First-principles data

Ti3Ga4 in Immm was studied in r2SCAN meta-GGA, where its atomic volume equals 16 A^3/atom.
CrSn12 in Im-3 was studied in HSE06 hybrid DFT, where its atomic volume equals 26 A^3/atom.
Within GGA-PBEsol, orthorhombic GaNOZn in Pca21, orthorhombic (ε_[100] = -1.5%, uniaxial) is found to have an electron effective mass m* of 0.16 mₑ.
Within r2SCAN meta-GGA, orthorhombic inverse perovskite Ca3OSi in Pnma, orthorhombic is found to have an atomic volume of 21 A^3/atom. Experimentally, it has a volume of 20.98 Å³/atom (diffraction).
monoclinic Si5Sn in P2/c, monoclinic was studied in HSE06 hybrid DFT, where its computed band gap equals 0.8 eV.
Within r2SCAN meta-GGA, orthorhombic Ag3CuLaSi2 in Amm2, orthorhombic (+3% (001) biaxial strain) is found to have a lattice parameter a of 4.327 Å, a lattice parameter b of 4.445 Å, a unit cell dimension c of 13.59 Å, a crystallographic density Dx of 7.399 g/cm3, an average nearest-neighbor distance of 2.600 Å and a shortest bond length from Ag to its first coordination sphere of 2.539 Å.
Within vdW-DF-cx, orthorhombic ordered Hf0.5Zr0.5TiAs in Cmmm, orthorhombic (remark: doubtful: it includes the strain energy of another functional's geometry) is found to have an E_f of -1.0 eV atom⁻¹.
Within LAK, Cu3Au-type Pt3Ti (ε_[110] = -3%, uniaxial) (remark: doubtful) is found to have a DOS within ~0.2 eV of EF of 0.380 states/eV per atom.
Within PBE0-1/3, Pb2LiCuS2F2 in P-4m2 (-1.2% biaxial strain in the (001) plane) is found to have a computed band gap of 3.3 eV.
Within GGA-PBEsol, rhombohedral Cl6SnZn in R-3, rhombohedral (-1.5% (0001) biaxial strain) is found to have an atomic volume of 22 A^3/atom.
BaInAlO4 in I4mm was studied in GGA-PBEsol, where its min. optical phonon freq. at Γ (imag. as negative) equals -116.9 cm-1.
monoclinic As3HfLaZn in P21/m, monoclinic was studied in GGA-PBEsol, where its E_f equals -0.9 eV atom⁻¹.